First-principles data

Be2Pb3S3Se2 (R-3m) by HISS => calculated energy band gap 0.00 eV
Be2SnGeP4 (I-4, tetragonal) by PET-OMat-S+D3(BJ) (machine-learned potential) => elastic stiffness constant C44 70.26 GPa, Poisson's ratio νH in the Hill approximation 0.222, longitudinal wave velocity of the polycrystalline aggregate 6.439 km s⁻¹, transverse elastic wave velocity in the polycrystal 3.847 km s⁻¹, Debye temperature from elastic constants 481.9 K
LaTiSiGe2 (I-4m2) by r²SCAN => ρ 5.959 g/cc, average nearest-neighbor distance 2.745 Å, lattice parameter along the a axis 3.913 Å, unit cell dimension c 13.11 Å, average Si-site bond length (8 nearest neighbors) 2.706 Å
TiRhCo2 (P4/mmm) by SOGGA11 => V/N 12.8 Å^3/atom
K3Mg2F7 (I4/mmm) by r²SCAN => lowest optical phonon frequency at Γ (imaginary shown as negative) 80.67 1/cm, relative permittivity εr (electronic contribution, averaged over directions) 1.987, n_avg (long-wavelength limit, mean over directions) 1.409, optical birefringence (extraordinary minus ordinary) -0.002
In4Al2N3P3 (C222, orthorhombic) by GGA-PBEsol => Debye temperature from elastic constants 368.3 K
MgIn2GeN4 (I-42m, tetragonal), -1% biaxial strain in the (100) plane by LDA => strain energy per atom 1.668 meV atom⁻¹, average in-plane stress (σxx + σyy)/2 (tensile > 0) -1.913 GPa
BaSnN2 (P4/nmm) by r²SCAN => formation energy from the elements -0.36 eV per atom
VTaO5 (C2/c, monoclinic) by HISS => calculated smallest direct gap 4.766 eV
NbTa2W3 (P2/m, monoclinic) by GGA-PBEsol => lowest optical phonon frequency at Γ (imaginary shown as negative) 99.56 1/cm, λe-ph 0.400, electron mean free path at 300 K 11.68 nm
CdHgTe2 (Pmn21, orthorhombic), at 1 GPa by HSE => calculated energy band gap 0.72 eV
RhPt2Ge2 (P-3m1, trigonal) by r2SCAN+SOC => calculated energy band gap 0.00 eV
Ba2SeH2 (I4/mmm, tetragonal) by HISS => V/N 24.1 Å^3/atom
wurtzite InN (P63mc, hexagonal), +5.4% shear strain between [1-100] and [11-20] by HSE => calculated energy band gap 0.56 eV [experiment: unstrained InN (P63mc): band gap = 0.7 eV (photoluminescence)]
wurtzite BP, +0.75% biaxial strain in the (11-20) plane by PET-OMAD-S (machine-learned potential) => V/N 11.7 Å^3/atom [experiment: unstrained BP (F-43m): volume = 11.77 Å³/atom (diffraction)]
SiP (R3m), at 2 GPa by r2SCAN+D3(BJ) (remark: doubtful: the gap is so narrow that the bands may be crossed or inverted) => calculated smallest direct gap 2.094 eV [experiment: SiP (Cmc21) at ambient pressure: band gap = 1.71 eV]